Computed values

According to rev-vdW-DF2, simple cubic Bi has an average volume per atom of 36 Å^3/atom. Experimentally, Bi (R-3m) has a volume of 35.38 Å³/atom (diffraction).
According to PBEsol, monoclinic Zr4Ti4CuAg3 (#8) ((010) biaxial strain, ε = -1.5%) has an average volume per atom of 18 Å^3/atom.